First-principles data

We ran PET-OMAD-S (machine-learned potential) on Pt2GeSi in Pmn21 and found that its cell volume per atom is 15 Å³/atom. We ran GGA-PBE on rhombohedral ordered Cd$_{0.5}$Hg$_{0.5}$S$_{0.5}$Se$_{0.5}$ in R3m and found that its cell volume per atom is 29 Å³/atom. When tetragonal ordered BaHf$_{0.5}$Zr$_{0.5}$O$_3$ in P4/mmm is calculated with r²SCAN, the cell volume per atom is 15 Å³/atom. When trigonal BiYO$_3$ in P3m1 is calculated with SevenNet-0 (machine-learned potential), the cell volume per atom is 15 Å³/atom. We ran MACE-MPA-0 (machine-learned potential) on monoclinic Ga$_3$AlIn$_2$Sb$_6$ in Cm and found that its cell volume per atom is 26 Å³/atom. Experimentally, GeO2 (P3221) has a volume of 13.53 Å³/atom (diffraction). We ran GGA-PBEsol on alpha-quartz GeO$_2$ and found that its cell volume per atom is 14 Å³/atom. We ran PBE+D3(BJ) on tetragonal CdSn$_2$CuO$_4$ in P4mm and found that its cell volume per atom is 15 Å³/atom. When MgTe (P63mc) is measured, the volume is 33.00 Å³/atom (diffraction). We ran PET-MAD-S 1.6 (machine-learned potential) on wurtzite MgTe and found that its cell volume per atom is 34 Å³/atom. When monoclinic YInF$_6$ in C2 is calculated with SevenNet-l3i5+D3(BJ) (machine-learned potential), the cell volume per atom is 20 Å³/atom. As measured, SnO (P4/nmm) has a volume of 17.48 Å³/atom (diffraction). We ran DFT-LDA on α-SnO in P4/nmm and found that its cell volume per atom is 17 Å³/atom. We ran MACE-MPA-0 (machine-learned potential) on trigonal Rb$_4$PtPdC$_4$ in P-3m1 and found that its cell volume per atom is 26 Å³/atom. Experimentally, BaNb2O6 (P21/c) has a volume of 13.86 Å³/atom (diffraction). When trigonal BaNb$_2$O$_6$ in P-31m is calculated with GGA-PBEsol, the cell volume per atom is 15 Å³/atom. When rhombohedral Ag$_2$BiNbO$_6$ in R3 is calculated with MACE-MPA-0 (machine-learned potential), the cell volume per atom is 14 Å³/atom. When tetragonal K$_2$La$_2$ZrSn$_3$O$_{12}$ in I4mm is calculated with GGA-PBE, the cell volume per atom is 14 Å³/atom. When orthorhombic ordered CsPbI$_{1.5}$Cl$_{0.5}$Br in Fmmm is calculated with SevenNet-0 (machine-learned potential), the cell volume per atom is 47 Å³/atom. When LiAg2Cd in Fm-3m is calculated with GGA-PBEsol, the cell volume per atom is 17 Å³/atom. When monoclinic HfSn$_3$O$_8$ in C2/m is calculated with DFT-LDA, the cell volume per atom is 12 Å³/atom. We ran SevenNet-0 (machine-learned potential) on L12 LaTl3 in Pm-3m and found that its cell volume per atom is 29 Å³/atom. When Ta6CN2 in P312 is calculated with r²SCAN, the cell volume per atom is 13 Å³/atom. We ran GGA-PBEsol on La6In8ICl in I4/m and found that its cell volume per atom is 28 Å³/atom. In the lab, InBO3 (R-3c) shows a volume of 10.36 Å³/atom (296 K, diffraction). When calcite-type InBO$_3$ is calculated with GGA-PBE, the cell volume per atom is 11 Å³/atom. We ran GGA-PBE on tetragonal ordered Ge$_{0.5}$Si$_{0.5}$O$_2$ in I4$_1$md and found that its cell volume per atom is 9 Å³/atom. We ran CHGNet 0.3.0 (machine-learned potential) on rhombohedral MnVO$_3$ in R3c and found that its cell volume per atom is 11 Å³/atom. When rhombohedral Cs$_2$TiCl$_3$Br$_3$ in R3m is calculated with r2SCAN+rVV10, the cell volume per atom is 31 Å³/atom. We ran MACE-MPA-0 (machine-learned potential) on orthorhombic ordered In$_{0.5}$Al$_{0.5}$P$_{0.75}$As$_{0.25}$ in Cmm2 and found that its cell volume per atom is 24 Å³/atom. In experiments on Mn2V2O7 (C2/m), the volume is 12.85 Å³/atom (diffraction). When Mn2V2O7 in C2/m is calculated with MACE-MPA-0 (machine-learned potential), the cell volume per atom is 14 Å³/atom. When trigonal HfSeTe in P3m1 is calculated with PBE+D3(BJ), the cell volume per atom is 26 Å³/atom. When SiGe in P1 is calculated with Tersoff (force field), the cell volume per atom is 19 Å³/atom. We ran GGA-PBEsol on monoclinic Pb$_3$ZrHf$_2$O$_9$ in Cm and found that its cell volume per atom is 14 Å³/atom. When rhombohedral GeSb$_2$Se$_4$ in R3m is calculated with rev-vdW-DF2, the cell volume per atom is 26 Å³/atom. When hexagonal ordered SrCl$_{1.5}$I$_{0.5}$ in P-6m2 is calculated with DFT-LDA, the cell volume per atom is 40 Å³/atom. When La2Zr2O7 (Fd-3m) is measured, the volume is 14.26 Å³/atom (diffraction). We ran r2SCAN+rVV10 on La2Zr2O7 in Fd-3m and found that its cell volume per atom is 14 Å³/atom.